Calculated properties

With r2SCAN+U, we obtain for SrCa2V2O8 in R-3 a modulus of elasticity in shear of 43 GPa and a modulus of elasticity of 112 GPa.

With the study of a defect (r2SCAN+rVV10, along one configuration coordinate), we obtain for a vanadium substitutional on Ge in monoclinic HgAg2GeSe2S2 in C2 a FWHM of the defect emission band at 300 K of 0.29 eV and a Huang–Rhys parameter S of the defect center of 8.6.

Calculations on andalusite-type Al2GeO5 with r²SCAN yield an elongation of the equilibrium crystal habit of 1.6, a degree of flatness of the equilibrium particle shape of 1.12, a Wulff area fraction of the main facet family of 67 %, a Wulff-averaged surface energy of 0.92 J/m², an E_f of a 5 nm nanoparticle of -2.646 eV per atom and a Wulff shape sphericity Ψ of 0.831.

With GGA-PBEsol, we obtain for the Co interstitial (Co_i) in orthorhombic Ta2HfC2 in Immm a binding energy for single-Co insertion of -2.22 eV, a lattice volume expansion due to a single cobalt interstitial of 9.8 Å3 and a change in total magnetic moment of the cell on adding one Co atom of 0.00 μB.

With r2SCAN+rVV10, we obtain for Ge7Sb2Te10 in R3m (no spin) a mean atomic volume of 29 A^3/atom.

Calculations on the (112) tetragonal ErB2C2 surface in P4/mbm with r²SCAN yield a WF of 2.7 eV.

With r²SCAN, we obtain for Cu3(PO4)2 in P-1 a mean atomic volume of 11 A^3/atom. In experiments on it, the volume is 10.82 Å³/atom (diffraction).

With RPBE, we obtain for the (011) surface of Na4MnO4 in P-1 (remark: relaxed again to a volume 11% larger than its try's) a RPBE ΔE_ads(*H) of 0.12 eV.

With r²SCAN, we obtain for monoclinic OsCr7N16 in Pm a theoretical VBM–CBM gap of 0.0 eV.

With HSEsol, we obtain for gallium(III) antimonide-I a theoretical VBM–CBM gap of 0.9 eV. Experiment gives it a band gap of 0.7 eV (cubic, 300 K).

With the study of doping limits (r2SCAN, against HSE06's band edges), we obtain for beta-Al2Ca3N4 an n-type doping limit (E_CBM − EF) of 0.72 eV and a p-type dopability limit above the valence band edge of 0.36 eV.

Calculations on the (10-14) rhombohedral Zn4NaAs3 surface in R-3m with the study of adsorption in HSE06 (starting from r2SCAN's structures) (remark: at this coverage) yield a DFT-HSE06 adsorption energy of atomic hydrogen of 0.949 eV and a HSE06 adsorption energy difference E_ads(H) − E_ads(CO) of 1.10 eV.